First-principles data

At the GGA-PBEsol level, rhombohedral HgGa₄P₄Te in R3m shows a mean atomic volume of 22.4 Å³/atom. At the r2SCAN+SOC level, orthorhombic VGa in Cmcm ((001) biaxial strain, ε = -1.5%) shows a mean atomic volume of 13.7 Å³/atom. According to DFT-LDA, InS in R-3m (-3% biaxial strain in the (0001) plane) has a mean atomic volume of 24.3 Å³/atom. Measurements on unstrained InS (Pnnm) find a volume of 23.29 Å³/atom (diffraction). According to r2SCAN+rVV10, orthorhombic ZrTiSi₂ in Pmc2₁ has a mean atomic volume of 16.2 Å³/atom. At the optB86b-vdW level, monoclinic Mg₂CuAgAl₂ in C2/m shows a mean atomic volume of 16.9 Å³/atom. At the HSE level, ScCuTe2 in P-421m shows a mean atomic volume of 25.2 Å³/atom. At the DFT-LDA level, LaZn2InGe in Imm2 shows a mean atomic volume of 20.1 Å³/atom. At the r²SCAN level, hexagonal ZnO in P6₃mc ((112̄0) biaxial strain, ε = +0.5%) shows a mean atomic volume of 11.8 Å³/atom.